Calculated properties

| Formula | Symmetry | Case | Functional | Remark | Result | expt. |
|---|---|---|---|---|---|---|
| indium gallium aluminum arsenide InGaAlAs3 | #156 | on the lattice of InGaAlP3 | PBEsol | - | mean distance to the closest neighbouring atom 2.392 Å; As-site bond length averaged over the 4 nearest neighbours 2.426 Å | - |
| Fe3Co3AsP2 | #6 | - | MACE-MPA-0 (machine-learned potential) | - | E_form -0.40 eV/atom | - |
| mercuric oxide (HgO) | #186 | - | PBE | - | cell volume per atom 18.6 Å³/atom | HgO (Imm2): volume 16.13 Å³/atom (diffraction) |
| titanium dioxide (TiO2) | #62 | -3% biaxial strain in the (001) plane | PBEsol | - | calculated Eg 3.09 eV | TiO2 (TiO2(B)): band gap 3.0 eV (n-type) |
| ruthenium diphosphide (RuP2) | #58 | on the lattice of FeP2 | PET-MAD-S 1.6+D3(BJ) (machine-learned potential) | - | compression modulus 428 GPa | - |
| Ta3NbS8 | Pmm2 | -0.5% biaxial strain in the (010) plane | PBE+D3(BJ) | - | E_strained − E_unstrained 0.976 meV atom⁻¹; average in-plane normal stress (+ tensile, − compressive) -1.389 GPa | - |
| ordered Hf0.5Ti0.5AsBr | - | two-dimensional crystal, +1% biaxial strain in its plane | HSE06 | doubtful | electron affinity 3.55 eV | - |
| ordered Zn2Sn0.5Si0.5O4 | #82 | -1% biaxial strain in the (110) plane | PBEsol | - | calculated Eg 1.77 eV | - |
| scandium bismuth iron oxide ScBi2FeO6 | #146 | - | r2SCAN | - | net magnetic moment μ 0.50 μB per atom | - |
| Heusler YCu2In | Fm-3m | - | PBE | - | density of states N(E) averaged over approximately EF ± 0.2 eV 0.351 states/eV per atom; mean Fermi speed 6.852 10⁵ m/s; arithmetic mean of the Voigt and Reuss shear moduli 36.61 GPa; Hill-averaged Young's modulus 95.94 GPa; C11 121.8 GPa; C12 65.62 GPa | - |
| lanthanum aluminum hydride LaAlH6 | #166 | +1% biaxial strain in the (0001) plane, other dimensions held | PBEsol | - | E_strained − E_unstrained 0.820 meV atom⁻¹; average in-plane normal stress (+ tensile, − compressive) 1.638 GPa | - |
| LiIn | Fd-3m | on the lattice of LiCd | LDA | - | density of states N(E) averaged over approximately EF ± 0.2 eV 0.134 states/eV per atom | - |
| 2H β-gallium selenide | - | +0.8% biaxial strain in the (0001) plane | PBE+D3(BJ) | - | relative change in the (0001) interplanar spacing -0.453 % | - |
| ordered Ge0.1Si0.9 | #8 | +1% uniaxial strain along [010] | PBEsol | - | conduction-band effective mass 0.27 mₑ | - |
| β-lithium sulfate | #14 | - | HSE06@PBE | - | calculated smallest valence-to-conduction band gap at the same k-point 7.946 eV | - |
| GeSi2 | #8 | +1.5% uniaxial strain along [001] | HSE06 | - | calculated smallest valence-to-conduction band gap at the same k-point 1.122 eV | - |